Formula  Space group  Case  Theory  Remark  Result  experiment
CaRh$_2$Sb  Fm$\bar{3}$m  -  r²SCAN  -  enthalpy of formation -0.53 eV atom⁻¹  -
Ag  Fm$\bar{3}$m  -  r²SCAN  -  enthalpy of formation 0.00 eV atom⁻¹  -
ReOs$_3$B$_4$  P$\bar{6}$m2  -  r²SCAN  -  energy relative to competing phases 20 meV/atom; N(E$_F$) 0.26 per eV per atom  -
TiPdPb  F$\bar{4}$3m  (210) facet  r2SCAN+rVV10  -  vacuum work function 4.32 eV  -
YAg$_3$Cl$_6$  R$\bar{3}$  -  r2SCAN+rVV10  -  net magnetic moment μ 0.00 μ_B/atom  -
Mg$_2$Ni$_3$P  R$\bar{3}$m  -  r²SCAN  -  net magnetic moment μ 0.00 μ_B/atom  -
BOCl  Pca2$_1$  -  DD-r2SCANH  -  DD-r2SCANH minimum direct gap minus fundamental gap 0.09 eV  -
fluorite-type BaBr$_2$  -  -  HSE06  -  calculated energy gap 5.79 eV  -
CoSn2TaS8  Pm  -  r2SCAN+rVV10  -  volume per atom 20.8 Å³ per atom  -
Li3MgAlTe2S2  Pnma  -  r²SCAN  -  volume per atom 22.8 Å³ per atom  -
AcCuC  C2/m  -  r²SCAN  -  D$_{calc}$ 8.01 g/cm^3; energy relative to competing phases 54 meV/atom; E$_{coh}$ 5.17 eV atom⁻¹; N(E$_F$) 0.50 per eV per atom  -
Th4CuAl7  R-3m  -  r²SCAN  -  D$_{calc}$ 7.71 g/cm^3; energy relative to competing phases 69 meV/atom; E$_{coh}$ 4.81 eV atom⁻¹; N(E$_F$) 0.75 per eV per atom  -
CsAs$_4$O$_6$Br  P6/mmm  -  optB86b-vdW  -  calculated energy gap 2.94 eV  -
BaSr2PdO5  Immm  -  r²SCAN  -  net magnetic moment μ 0.00 μ_B/atom  -
GeSe  R-3m  -  r2SCAN+rVV10  -  net magnetic moment μ 0.00 μ_B/atom  -
YPdPo  F$\bar{4}$3m  (110) facet  r2SCAN+rVV10  -  vacuum work function 3.75 eV  -
WS3Cl  P-1  -  HSE06  -  calculated energy gap 1.48 eV  -
Sr$_3$Ga$_2$O$_5$I$_2$  I4/mmm  -  r2SCAN+rVV10  -  enthalpy of formation -2.45 eV atom⁻¹  -
crystal of GaAs grown at anion share 0.67 and a temperature of 1000 °C, with beryllium doping of 10^19.88 per cm³  -  -  VASP (PBEsol with hybrid band edges)  in holes, at the solubility limit  base-10 logarithm of the doping limit per cm³ 20.36  -
HfO2: monoclinic HfO2 with 2 C and 1 N added, and 1 O removed, in charge state +1, structure 4424c3  -  -  Ours   (PBEsol)  -  energy change from the start -2.20 eV  -
VPd$_6$Pt$_3$  Pm  -  r²SCAN  -  net magnetic moment μ 0.01 μ_B/atom  -
ZnInIO$_6$  P321  -  DD-RSH-CAM  -  calculated fundamental gap at the DD-RSH-CAM level 4.84 eV  -
Li3AlSe3  P1  -  r²SCAN  -  calculated minimum direct band gap 3.22 eV  -
Ni$_2$GaSb$_2$  P$\bar{3}$m1  -  r²SCAN  -  enthalpy of formation -0.20 eV atom⁻¹  -
SrUO$_4$  R$\bar{3}$m  (01$\bar{1}$2) facet  r2SCAN+rVV10  -  ionisation energy 6.31 eV  -
F|Ge1Si1|H at +0.5% strain with 15×10¹² electrons per cm²  -  -  Ours   (LDA, rigid bands)  -  Stark shift of the band gap 26 meV  -
LaAlF$_6$  R$\bar{3}$  -  r2SCAN+rVV10  -  calculated energy gap 6.24 eV  -
mercury ejected from its lattice site in GaP under an applied strain of −2%  -  -  PBEsol Born-Oppenheimer dynamics with relativistic knock-on kinematics  -  e-beam energy at the onset of atomic displacement 433 keV  -
LiYSn  F$\bar{4}$3m  -  GGA-PBE  -  volume per atom 28.7 Å³ per atom  -
Na$_3$BiS$_4$  P$\bar{4}$2$_1$c  -  HSE06  -  calculated minimum direct band gap 1.77 eV  -
MoH$_2$  Fm$\bar{3}$m  (111) facet  r2SCAN+rVV10  -  surface energy 1.41 J/m²  -
PtPb  P6$_3$/mmc  -  r²SCAN  -  enthalpy of formation -0.31 eV atom⁻¹  formation enthalpy -69 kJ/mol (give or take 0.034, by direct synthesis calorimetry)